DFT results

DFT (PBEsol) run on HfZrAg8 (C2/m), +1.2% uniaxial strain along [100] finished: DOS near EF (about ±0.2 eV) = 0.421 states/eV per atom, total energy per atom referenced to zero strain = 0.839 meV per atom, tension-positive uniaxial stress = 1.334 GPa
DFT (r2SCAN) run on Nb6MoRh (Pmmm) (remark: doubtful: the k-mesh, or the interpolation on it, may be too coarse) finished: DOS near EF (about ±0.2 eV) = 0.583 states/eV per atom
OFR2 run on Ta3Ti2W3 (Immm) finished: DOS near EF (about ±0.2 eV) = 1.057 states/eV per atom
revTPSS run on Nb2SiC (P63/mmc), +2% biaxial strain in the (0001) plane, other dimensions held finished: DOS near EF (about ±0.2 eV) = 0.354 states/eV per atom
DFT (PBEsol) run on RuNi3Ti3Al (R3m) finished: DOS near EF (about ±0.2 eV) = 0.915 states/eV per atom
DFT (PBEsol) run on Nb3Cr2 (I4/mmm) finished: DOS near EF (about ±0.2 eV) = 0.975 states/eV per atom
DFT (PBEsol) run on BaIrGa6 (P4/mmm) finished: DOS near EF (about ±0.2 eV) = 0.368 states/eV per atom
DFT (PBEsol) run on BaAgCuBi2 (P4/nmm), on the lattice of BaAgCuSb2 finished: DOS near EF (about ±0.2 eV) = 0.347 states/eV per atom
hybrid DFT (HSE06) run on Hf2ZrVN4 (Pmmm), on the lattice of Hf2ZrTiN4 finished: DOS near EF (about ±0.2 eV) = 0.189 states/eV per atom, spin polarisation in the vicinity of the Fermi level = -17.50 %, modulus of rigidity (Hill average) = 177.7 GPa, VRH-averaged elastic modulus E = 438.1 GPa, largest on-site spin moment = 2.080 μB, VRH Poisson's ratio = 0.232
DFT (PBEsol) run on Hf4Mn (Ibam), +1% biaxial strain in the (001) plane finished: DOS near EF (about ±0.2 eV) = 1.195 states/eV per atom, spin polarisation in the vicinity of the Fermi level = -4.61 %, largest on-site spin moment = 0.834 μB, total energy per atom referenced to zero strain = 1.999 meV per atom, average in-plane normal stress (+ tensile, − compressive) = 1.619 GPa
r2SCAN+D3(BJ) run on TaPtS2Se2 (P2/m), at 8 GPa finished: DOS near EF (about ±0.2 eV) = 0.551 states/eV per atom
hybrid DFT (HSE06) run on Mn3Sn (P63/mmc), +2.4% shear strain between [0001] and [1-100] finished: DOS near EF (about ±0.2 eV) = 0.409 states/eV per atom, spin polarisation in the vicinity of the Fermi level = -29.06 %, largest on-site spin moment = 3.585 μB [measured: unstrained Mn3Sn (P63/mmc): ordered moment 3 μB (for Mn, by neutron diffraction)]